V2MoO8 [Cmm2], -1% uniaxial strain along [100]; r²SCAN; mean atomic volume 13.1 Å3/atom [lab value: unstrained V2MoO8 (Cmm2): volume = 13.18 Å³/atom (diffraction)]
Sr2FeO2Cl2 [I4/mmm]; SevenNet-l3i5 (machine-learned potential); mean atomic volume 18.9 Å3/atom
In2Ge2O7 [C2/m], at 12 GPa; LDA; mean atomic volume 11.7 Å3/atom [lab value: In2Ge2O7 (C2/m) at ambient pressure: volume = 12.54 Å³/atom (diffraction)]
ordered Cd0.5Hg0.5Se0.75Te0.25 [Pm]; PET-MAD-S 1.6 (machine-learned potential); mean atomic volume 30.8 Å3/atom